Calculated properties

In the lab, NbO4Sb (Pna21) shows a volume of 13.47 Å³/atom (diffraction). NbO$_{4}$Sb [Cmmm, No. 65] was studied in LDA, where its cell volume per atom equals 13 Å3/atom.
In the lab, Sr2NCl (R-3m) shows a volume of 22.81 Å³/atom (diffraction). strontium nitride chloride [R-3m, No. 166] was studied in PET-MAD-S 1.6 (machine-learned potential), where its cell volume per atom equals 23 Å3/atom.
Within SevenNet-0 (machine-learned potential), Co$_{2}$CuRu [C2/m, No. 12] (remark: not the ground state) is found to have a cell volume per atom of 12 Å3/atom.
Experimentally, unstrained ClCu3S3Te (R3m) has a volume of 20.25 Å³/atom (diffraction). ClCu$_{3}$S$_{3}$Te [R3m, No. 160] (+3% biaxial strain in the (0001) plane) was studied in PBEsol, where its cell volume per atom equals 20 Å3/atom.
AlCoNiTi [P4mm, No. 99] was studied in MACE-MPA-0 (machine-learned potential), where its cell volume per atom equals 13 Å3/atom.
Experiment gives unstrained SrTiO3 (Pm-3m) a volume of 11.91 Å³/atom (diffraction). cubic strontium titanate [Pm-3m, No. 221] (+0.75% uniaxial strain along [111]) was studied in MACE-MPA-0 (machine-learned potential), where its cell volume per atom equals 12 Å3/atom.
Within r2SCAN, P$_{6}$SnTi$_{5}$ [C2/m, No. 12] is found to have a cell volume per atom of 17 Å3/atom.
Ga2AlN3 [P3m1] was studied in LDA, where its cell volume per atom equals 11 Å3/atom.
Within MACE-MPA-0 (machine-learned potential), CsRbHfF6 [P3m1] (+2% uniaxial strain along [11-20]) is found to have a cell volume per atom of 20 Å3/atom.
Measurements on AgZn (Pm-3m) find a volume of 15.72 Å³/atom (diffraction). CsCl-type AgZn was studied in PBE, where its cell volume per atom equals 16 Å3/atom.
Within PBE, Cr$_{2}$O$_{6}$RbY [P4/mmm, No. 123] is found to have a cell volume per atom of 11 Å3/atom.
BiSn [Fm-3m, No. 225] was studied in rSCAN, where its cell volume per atom equals 32 Å3/atom.
Within MACE-MPA-0 (machine-learned potential), Se$_{3}$SiZn [R3c, No. 161] is found to have a cell volume per atom of 21 Å3/atom.
Within PBE, CaCdF4 [P4/mmm] (+0.8% biaxial strain in the (100) plane) is found to have a cell volume per atom of 14 Å3/atom.
aluminum niobate [P-4m2, No. 115] was studied in MACE-MPA-0 (machine-learned potential), where its cell volume per atom equals 10 Å3/atom.
Ag2MnGeS4 [I-42m] was studied in PET-OMat-S (machine-learned potential) (remark: not the ground state), where its cell volume per atom equals 20 Å3/atom.
Within RPBE, ordered GaP$_{0.75}$As$_{0.25}$ [R-3m, No. 166] is found to have a cell volume per atom of 19 Å3/atom.
Experimentally, ZnCr2S4 (Fd-3m) has a volume of 17.78 Å³/atom (diffraction). spinel zinc thiochromite was studied in PET-OMat-S (machine-learned potential), where its cell volume per atom equals 18 Å3/atom.
Co$_{7}$Pd$_{3}$ [P3m1, No. 156] (-0.5% uniaxial strain along [1-100]) was studied in MEAM (force field), where its cell volume per atom equals 12 Å3/atom.
CoNiO$_{2}$ [R-3m, No. 166] was studied in rigid-ion Morse (force field), where its cell volume per atom equals 9 Å3/atom.
C$_{2}$TiW [P4/mmm, No. 123] was studied in PBE, where its cell volume per atom equals 10 Å3/atom.
Within PBE+D3(BJ), SSeTa [P-6m2, No. 187] (at 1 GPa) is found to have a cell volume per atom of 20 Å3/atom.
Within EAM (force field), AgAu2 [Immm] (-1.5% biaxial strain in the (001) plane) is found to have a cell volume per atom of 17 Å3/atom.
In the lab, Fe (Im-3m) shows a volume of 11.78 Å³/atom (diffraction). bcc iron [Im-3m, No. 229] was studied in r2SCAN, where its cell volume per atom equals 12 Å3/atom.